[HSE06] NaBiWMoO8 (I-4): computed band gap = 3.74 eV; vs measured: NaBiWMoO8 (alloy, I41/a): band gap 3.24 eV (optical absorption)
[r2SCAN+U] CuFeF6 (R-3): computed band gap = 1.79 eV
[HSE06] Pb2VF8 (C2/m): computed band gap = 3.25 eV
[HSE06] AgHfGe2O7 (C2): computed band gap = 2.08 eV
[HSE06] NaAc2TaS6 (R-3): computed band gap = 1.88 eV
[HSE06] KCuGa2Cl8 (P-3): computed band gap = 3.62 eV
[r2SCAN] K5WO6 (C2/m): computed band gap = 0.00 eV
[r2SCAN] cadmium orthogermanate (Fddd): computed band gap = 1.66 eV; vs measured: Cd2GeO4 (Pnma): band gap 3.15 eV (powder, photoelectrolysis spectra)